Q: What does HSE06 hybrid DFT give for MoSi2-type Ti2Pd (under biaxial strain of +1.5% in the (110) plane)?
A: The computed band gap is 0.00 eV.

Q: What does mBEEF give for K2GaAlO4 (I-4)?
A: The formation enthalpy is -2.48 eV atom⁻¹.

In experiments on Ta2Ge (phase not stated), the resistivity is 330 μΩ cm (298 K).
Task: estimate the r2SCAN meta-GGA result for Ta2Ge (I4/mcm, tetragonal).
Answer: resistivity ρ at 300 K 56.4 uOhm cm

Q: What does DFT (PBEsol) give for InBNP (Pmc21, orthorhombic)?
A: The frequency of the lowest Γ-point optical mode (negative values denote imaginary frequencies) is 70.54 cm^-1.

Q: What does OFR2 give for CaRh2TlSn (I4mm, tetragonal) (at p = 5 GPa)?
A: The D(E) averaged from about 0.2 eV below to about 0.2 eV above E_F is 0.414 states/eV per atom.

Task: estimate the r2SCAN meta-GGA result for zircon-type LuVO4 (I41/amd) (-1.2% uniaxial strain along [001]).
Answer: mean transverse normal strain 0.346 %

Q: What does DFT (PBEsol) give for Sr5MgO6 (C2/m, monoclinic)?
A: The computed smallest valence-to-conduction band gap at the same k-point is 3.394 eV.

Task: estimate the DFT (PBEsol) result for Cs2RbNi3H9 (R-3m, rhombohedral).
Answer: elastic constant C33 94.17 GPa, elastic constant C44 20.57 GPa, ν_H 0.248, longitudinal wave velocity of the polycrystalline aggregate 3.817 km/s, isotropic aggregate V_S 2.211 km/s and Debye temperature (elastic) 314.7 K

Task: estimate the DFT (PBEsol) result for AgInSb (Ima2).
Answer: formation enthalpy 0.02 eV atom⁻¹

Q: What does r2SCAN meta-GGA give for MgBeSe2 (I-42d)?
A: The elastic constant C13 is 51.15 GPa, the elastic constant C33 is 77.77 GPa, the elastic constant C44 is 42.41 GPa, the ν_H is 0.295, the longitudinal wave velocity of the polycrystalline aggregate is 5.280 km/s and the isotropic aggregate V_S is 2.849 km/s.

Q: What does HSE06 hybrid DFT give for SrK2SiS3Se (P1, triclinic)?
A: The conduction-band effective mass is 0.33 m_e.

Task: estimate the DFT (PBEsol) result for V2NiSi2 (P4/mbm, tetragonal).
Answer: elastic constant C33 254.1 GPa, elastic constant C44 154.5 GPa, ν_H 0.258, longitudinal wave velocity of the polycrystalline aggregate 7.762 km/s, isotropic aggregate V_S 4.432 km/s and Debye temperature (elastic) 634.9 K

Q: What does HSE06 hybrid DFT give for LiAg3TiSe3S (R3m, rhombohedral) (remark: doubtful: it includes the strain energy of another functional's geometry)?
A: The formation energy referenced to the P-43m phases of LiAg3TiSe4 and LiAg3TiS4 is -0.452 meV/atom.

Q: What does HSE06 hybrid DFT give for ScAl2B6 (P6/mmm, hexagonal)?
A: The elastic constant C33 is 394.7 GPa, the elastic constant C44 is 91.23 GPa, the ν_H is 0.191, the longitudinal wave velocity of the polycrystalline aggregate is 10.96 km/s, the isotropic aggregate V_S is 6.776 km/s and the Debye temperature (elastic) is 1074 K.

Task: estimate the DFT (PBEsol) result for CsLaTe2 (R3m, rhombohedral).
Answer: bulk modulus 26 GPa

In experiments on unstrained NbCr2 (Fd-3m), the volume is 14.13 Å³/atom (diffraction).
Task: estimate the HISS+SOC result for C15 NbCr2 (Fd-3m) (+1.6% uniaxial strain along [001]).
Answer: mean atomic volume 13.4 A^3/atom

Task: estimate the DFT (PBEsol) result for Sc2HfO5 (C2/c, monoclinic) (constrained to the Lu2HfO5 lattice).
Answer: low-frequency dielectric constant 30.3

Task: estimate the revTPSS result for Ti4CN2O (P2/m, monoclinic).
Answer: D(E) averaged from about 0.2 eV below to about 0.2 eV above E_F 0.371 states/eV per atom

Q: What does N12-SX give for BiSeO (I4/mmm, tetragonal) (at p = 6 GPa)?
A: The computed band gap is 1.15 eV.

Measurements on NbRu (P4/mmm) find a volume of 15.88 Å³/atom (diffraction).
Q: What does r2SCAN meta-GGA give for NbRu (Cmmm, orthorhombic)?
A: The mean atomic volume is 15.8 A^3/atom.

Experiment gives TaSi2 (P6422) a volume of 14.47 Å³/atom (diffraction).
Task: estimate the MACE-MPA-0 (machine-learned potential) result for C40 TaSi2.
Answer: mean atomic volume 14.5 A^3/atom

Q: What does OFR2 give for NbCrMo (Imma, orthorhombic)?
A: The formation enthalpy is 0.08 eV atom⁻¹.

Q: What does r2SCAN meta-GGA give for MnCuZn6 (P4/mmm, tetragonal) (under biaxial strain of +2% in the (001) plane)?
A: The D(E) averaged from about 0.2 eV below to about 0.2 eV above E_F is 0.263 states/eV per atom, the largest on-site spin moment is 3.701 Bohr magnetons and the ⟨σ_∥⟩ (tension positive) is 1.902 GPa.

Task: estimate the PBEsol+D3(BJ) result for Cs2AlH5 (P4/mmm, tetragonal).
Answer: bulk modulus 23 GPa

Q: What does HSE06 hybrid DFT give for CoPt3 (C2/m, monoclinic) (under biaxial strain of +1.2% in the (001) plane)?
A: The frequency of the lowest Γ-point optical mode (negative values denote imaginary frequencies) is 83.12 cm^-1.

Q: What does OFR2 give for Pt5AuIn2 (I4/mmm, tetragonal) (remark: doubtful: it includes the strain energy of another functional's geometry)?
A: The formation enthalpy is -0.38 eV atom⁻¹.

Task: estimate the SevenNet-0 (machine-learned potential) result for InTlBi2 (I-42d, tetragonal) (remark: without LO-TO splitting).
Answer: ω_max(Γ) 127 cm^-1

Q: What does r²SCAN+SOC give for nine-layer rhombohedral BaRuO3 (-3.6% uniaxial deformation along [11-20]) (remark: doubtful: the average over energy may be far from the value at the Fermi level itself, and can even change the other way)?
A: The D(E) averaged from about 0.4 eV below to about 0.4 eV above E_F is 0.568 states/eV per atom.

Q: What does r2SCAN meta-GGA give for KRhSe2 (R3m, rhombohedral)?
A: The directionally averaged hole effective mass (harmonic mean) is 1.419 m_e.

Task: estimate the HSE06 hybrid DFT result for BeZn2CdTe4 (P-42m, tetragonal).
Answer: computed band gap 2.28 eV

Q: What does PET-OMat-S (machine-learned potential) give for Ca6AgAuSn4 (I4/mmm, tetragonal)?
A: The bulk modulus is 37 GPa.

Q: What does DFT (PBEsol) give for MoPt (P21/m, monoclinic)?
A: The mean atomic volume is 15.1 A^3/atom.